First-principles data

| Crystal | Space group | Case | experimental value | Theory | Average volume per atom [Å3/atom] |
|---|---|---|---|---|---|
| Ge1 Li6 Sn1 | P4/mmm, tetragonal | - | - | r2SCAN meta-GGA | 16.4 |
| CaGa3AlThN6 | P1 | - | - | DFT (PBEsol) | 13.3 |
| Sb1 Sn2 Te2 | R3m, rhombohedral | - | - | r2SCAN meta-GGA | 32.9 |
| Mg1 N2 Zr1 | R-3m, rhombohedral | - | - | r2SCAN meta-GGA | 11.5 |
| Al1 As4 Ga1 Hg1 Si1 | P-421m, tetragonal | - | - | HSE06 hybrid DFT | 23.4 |
| Bi1 La3 O4 Te1 Th1 | P4mm, tetragonal | - | - | HSE06 hybrid DFT | 22.1 |
| B2 Mg1 Mn1 O6 V1 | P2/m, monoclinic | - | - | r2SCAN meta-GGA | 9.8 |
| F8 S1 Si1 | R3m, rhombohedral | - | - | rev-vdW-DF2 | 18.0 |
| Cu3 Ge2 P6 Si3 | I-43m, cubic | - | - | r2SCAN meta-GGA | 17.1 |
| beta-MnS | F-43m, cubic | - | volume = 21.95 Å³/atom (diffraction) | r2SCAN meta-GGA | 21.3 |
| Ge2 O12 Re1 Tb3 | I41/a, tetragonal | no spin | - | r2SCAN meta-GGA | 12.0 |
| SnReO3 | R-3 | - | - | r2SCAN+rVV10 | 14.3 |
| Hg1 Mg3 Te4 | P-43m, cubic | - | - | r2SCAN+rVV10 | 33.7 |
| Ba3 Ir1 O9 Sc2 | P-3m1, trigonal | - | - | r2SCAN meta-GGA | 13.9 |
| Hf5 Mg3 N8 | R-3m, rhombohedral | - | - | r2SCAN meta-GGA | 11.2 |
| Cl1 Li2 O2 V1 | C2/m, monoclinic | - | - | r2SCAN+U | 10.8 |
| chalcopyrite InAlAs2 | I-42d, tetragonal | - | - | r2SCANh | 25.2 |
| BaAl4SnTe8 | C2 | - | - | r2SCAN meta-GGA | 34.9 |
| C2 Hf1 N4 | Pn-3m, cubic | - | - | r2SCAN meta-GGA | 29.4 |
| Fe2 K1 O8 Rb1 Si2 | P21, monoclinic | - | - | r2SCAN+U+rVV10 | 14.9 |
| Cu2AuTaTe4 | P-42m | - | - | r2SCAN+rVV10 | 27.0 |
| As1 Cd1 Ga1 S1 | Pmn21, orthorhombic | - | - | r2SCAN meta-GGA | 23.9 |
| C7 Mg1 Si7 | P3m1, trigonal | - | - | r2SCAN meta-GGA | 10.7 |
| Ca1 N4 Na1 | I41/amd, tetragonal | - | - | DFT (PBEsol) | 12.5 |
| Ca1 In2 N4 Sn1 | Pmn21, orthorhombic | - | - | r2SCAN meta-GGA | 16.1 |
| Ca1 F1 S2 Sb1 | Pca21, orthorhombic | no spin | - | r2SCAN+rVV10 | 20.9 |
| Ge2 H1 N3 | P-3, trigonal | - | - | r2SCAN meta-GGA | 14.5 |
| Ba1 Bi4 Cu3 La1 Th1 | Cc, monoclinic | - | - | r2SCAN+rVV10 | 25.9 |
| Au4 Ca1 Mg1 | F-43m, cubic | - | - | r2SCAN meta-GGA | 20.1 |
| Cu1 O4 Pd1 Pt2 | P2/m, monoclinic | - | - | r2SCAN+U | 12.3 |
| PtSe | P42/mmc | - | - | r2SCAN+D4 | 21.4 |
| Ag1 Pb2 Te4 Y1 | Cmmm, orthorhombic | - | - | r2SCAN+rVV10 | 31.6 |